First-principles data

In experiments on EuMnO3 (Pnma), the bulk modulus is 170 GPa (orthorhombic perovskite, 300 K, synchrotron powder XRD in diamond anvil cell). At the HSE06 hybrid DFT level, orthorhombic europium manganite shows an incompressibility of 156 GPa.
As measured, ScF3 (Pm-3m) has a formation enthalpy of -1629.2 kJ/mol (298 K). According to optB88-vdW, cubic scandium trifluoride has a formation energy of -4.15 eV atom⁻¹.
According to DFT-LDA, HfB2O5 in P21/c has a formation energy of -3.19 eV atom⁻¹.
Experimentally, Ni3Al (Pm-3m) has a net moment of 0.0563 μB/atom (at a low temperature). At the vdW-DF-cx level, L12 trinickel aluminide shows a net magnetic moment μ of 0.18 μB per atom.
Measurements on MoSi2 (I4/mmm) find a volume of 13.42 Å³/atom (diffraction). According to OFR2, tetragonal molybdenum disilicide has a volume of 13.3 Å^3/atom.
According to r²SCAN+rVV10, corrected for spin-orbit coupling, Cd6Yb in I23 has a formation energy of -0.23 eV atom⁻¹.
According to optB86b-vdW, InTlP2Se6 in P-1 has a lattice parameter a of 6.492 Å, a length of lattice vector b of 7.541 Å, a c-axis lattice parameter of 12.208 Å, an α of 100.20 °, a crystallographic angle β of 93.70 ° and a lattice angle γ of 114.10 °.
At the BEEF-vdW level, BaIn2O4 in P21/c shows a formation energy of -1.91 eV atom⁻¹.